{"compound": "monoclinic La4TeSe3At4", "space_group": "#8", "method": "SCAN+rVV10", "average volume per atom [Å3/atom]": 39.9}
{"compound": "rhombohedral SnHfO3 (tin hafnium oxide)", "space_group": "#160", "method": "WC", "hole effective mass (harmonic mean over directions) [m0]": 0.851}
{"compound": "cubic intermetallic BaZn4La", "space_group": "#216", "method": "AM05", "E_form [eV/atom]": -0.15}
{"compound": "TaNb3AsBi3", "space_group": "Pmm2", "system": "-2.4% uniaxial strain along [010]", "method": "HISS", "calculated energy gap [eV]": 0.00}
{"compound": "rhombohedral CsOsF6 (cesium osmium fluoride)", "space_group": "#166", "method": "PBEsol+SOC", "magnetization M [μ_B/atom]": 0.35}
{"compound": "wolframite-type MgWO4", "system": "-2% biaxial strain in the (001) plane", "method": "PBEsol", "lowest q = 0 optical phonon frequency ν_opt (minus sign if imaginary) [1/cm]": 99.20}
{"compound": "rhombohedral YCd2NbO6 (yttrium cadmium niobium oxide)", "space_group": "#146", "method": "HSE06", "calculated minimum direct band gap [eV]": 4.178}
{"compound": "rhombohedral CdBe4S2Se3", "space_group": "#160", "method": "PBEsol", "hole effective mass (harmonic mean over directions) [m0]": 0.624, "G_H [GPa]": 41.73, "E_Hill [GPa]": 105.8, "C11 [GPa]": 132.7, "C12 [GPa]": 43.50}
{"compound": "monoclinic MgAs2P2", "space_group": "#14", "method": "r2SCAN", "hole effective mass (harmonic mean over directions) [m0]": 0.305, "max. Γ phonon freq. (computed cell) [1/cm]": 424.8, "energy of mixing ΔE_mix (reference states: MgP4 and MgAs4, both in space group P21/c) [meV atom⁻¹]": 33.02}
{"compound": "rhombohedral intermetallic BaSrPdZn", "space_group": "#160", "method": "PBEsol", "ρλ figure of merit for basal-plane transport [10⁻¹⁶ Ω m²]": 26.52, "Hill-averaged Poisson ratio": 0.323, "v_L (polycrystal) [km s⁻¹]": 2.615, "transverse acoustic velocity v_T in polycrystalline form [km s⁻¹]": 1.337, "Debye temperature derived from elastic moduli [K]": 137.7}
{"compound": "rhombohedral KLaSe2 (potassium lanthanum selenide)", "space_group": "#166", "expt.": "a = 4.405, c = 22.784 Å (powder X-ray diffraction)", "method": "PBEsol", "ρ [g/cm3]": 4.453, "⟨d_NN⟩ [Å]": 3.079, "lattice parameter a [Å]": 4.386, "lattice parameter c [Å]": 22.56, "average of the 6 shortest interatomic distances from the La site [Å]": 2.997}
{"compound": "rhombohedral Pb3MgSe2Te2", "space_group": "#160", "system": "+2% biaxial strain in the (10-10) plane", "method": "SevenNet-0 (machine-learned potential)", "strain energy per atom [meV atom⁻¹]": 4.745, "mean in-plane normal stress in the tension-positive convention [GPa]": 1.245}